Formula & Space group & System & Method & Remark & Highest zone-center phonon [cm-1] & experiment \\
\hline
scandium orthoaluminate (ScAlO3) & No. 8 & - & SevenNet-l3i5 (machine-learned potential) & without LO-TO splitting & 736 & - \\
strontium pyrotantalate (Sr2Ta2O7) & No. 227 & - & PBE & without LO-TO splitting & 831 & - \\
HfGeO4 & P-4m2 & - & PBE+U & without LO-TO splitting & 699 & - \\
As1 Ba1 Bi1 Mn1 & No. 139 & - & PBE & without LO-TO splitting & 202 & - \\
C2 N4 Nb1 Ta4 Ti1 & No. 156 & - & MACE-MPA-0 (machine-learned potential) & without LO-TO splitting & 496 & - \\
CuScO2 & R3m & - & PBEsol & without LO-TO splitting & 573 & - \\
BST 50/50 (BaSrTi2O6) & No. 99 & +1.2% uniaxial strain along [100] & rigid-ion Morse (force field) & without LO-TO splitting & 695 & - \\
Al3 As2 Sb1 & No. 156 & -1.5% biaxial strain in the (11-20) plane & PET-OMat-S+D3(BJ) (machine-learned potential) & without LO-TO splitting & 382 & - \\
C2 Si1 Ti1 & No. 186 & on the lattice of HfSiC2 & PBEsol & without LO-TO splitting & 699 & - \\
NbWNiSi6 & I4mm & - & PET-OMat-S (machine-learned potential) & without LO-TO splitting & 494 & - \\
silver manganese oxide (AgMnO2) & No. 194 & - & PET-OMat-S (machine-learned potential) & without LO-TO splitting & 554 & - \\
nickel titanium fluoride (NiTiF6) & No. 225 & on the lattice of NiZrF6 & PBE & without LO-TO splitting & 556 & - \\
antimony tritelluride (Sb2Te3) & - & ultrathin sheet & PBEsol & without LO-TO splitting & 179 & - \\
cobalt nickel silicide (CoNiSi4) & No. 123 & - & PET-OMat-S (machine-learned potential) & without LO-TO splitting & 381 & - \\
As2 In3 P1 & No. 119 & -1.5% biaxial strain in the (001) plane & GFN1-xTB (tight binding) & without LO-TO splitting & 340 & - \\
Li-Mg-Pt compound LiMg2Pt & No. 225 & - & r2SCAN & without LO-TO splitting & 369 & - \\
indium gallium aluminum nitride (In2Ga3Al3N8) & No. 6 & - & MACE-MPA-0 (machine-learned potential) & without LO-TO splitting & 756 & - \\
PdCu3 & Pm-3m & on the lattice of PdAu3 & PBE & without LO-TO splitting & 71 & - \\
titanium tantalum ruthenium germanide (Ti2TaRu3Ge3) & No. 38 & - & PET-OMat-S (machine-learned potential) & without LO-TO splitting & 308 & - \\
vanadium tin oxide (VSn3O8) & No. 3 & - & PET-OMat-S (machine-learned potential) & without LO-TO splitting & 697 & - \\
Ge1 N8 Si4 Sn1 & No. 6 & - & PET-OMAD-S (machine-learned potential) & without LO-TO splitting & 1039 & - \\
galena (PbS) & Fm-3m & at 1.5 GPa & PBE & without LO-TO splitting & 62 & PbS (Fm-3m) at ambient pressure: highest zone-centre phonon 65.04 cm⁻¹ (300 K, zone-centre TO phonon) \\
zirconium(IV) sulfide (ZrS2) & - & ultrathin sheet & PBEsol & without LO-TO splitting & 342 & - \\
copper tantalum niobium sulfide (Cu6TaNbS8) & No. 111 & - & PET-OMAD-S (machine-learned potential) & without LO-TO splitting & 427 & - \\
titanium tungsten nitride (TiWN) & No. 156 & - & PET-OMat-S (machine-learned potential) & without LO-TO splitting & 563 & - \\
Ru-W compound RuW7 & No. 229 & - & SevenNet-l3i5 (machine-learned potential) & without LO-TO splitting & 213 & - \\
Mn-Au-Zn compound Mn4AuZn3 & No. 123 & - & MACE-MPA-0 (machine-learned potential) & without LO-TO splitting & 211 & - \\
sodium platinum oxide (Na2PtO2) & No. 71 & - & LDA & without LO-TO splitting & 566 & - \\
TaW2 & Fmmm & +0.75% biaxial strain in the (001) plane & EAM (force field) & without LO-TO splitting & 200 & - \\
delafossite copper indium oxide & No. 166 & -3% uniaxial strain along [0001] & PBE & without LO-TO splitting & 657 & unstrained CuInO2 (3-layer polytype, R-3m): highest zone-centre phonon 678 cm⁻¹ (powder, Raman) \\
1T-niobium(IV) selenide & - & - & r2SCAN+rVV10 & without LO-TO splitting & 309 & - \\
cobalt monogermanide (CoGe) & No. 221 & - & PET-OMat-S (machine-learned potential) & without LO-TO splitting & 169 & - \\